At the r2SCAN meta-GGA level, TbNiGe2 (space group Immm) shows an average volume per atom of 17.5 Å^3/atom. In experiments on TbNiGe2 (Cmcm), the volume is 17.06 Å³/atom (diffraction).